{"formula": "tetragonal KLaCr₂O₆", "sg": "P4/mmm, tetragonal", "case": "at p = 4 GPa", "xc": "PET-OMat-S (machine-learned potential)", "remark": "without LO-TO splitting", "highest-frequency Γ mode without LO–TO splitting [cm⁻¹]": 542}
{"formula": "trigonal ordered Ga₀.₂₅Al₀.₇₅N", "sg": "P3m1, trigonal", "case": "ε_[0001] = +0.8%, uniaxial", "experiment": "Ga0.25Al0.75N (alloy, P63mc): band gap 5.2 eV (film, doped, 295 K, photoluminescence)", "xc": "DFT (PBEsol)", "theoretical band gap E_g [eV]": 3.22}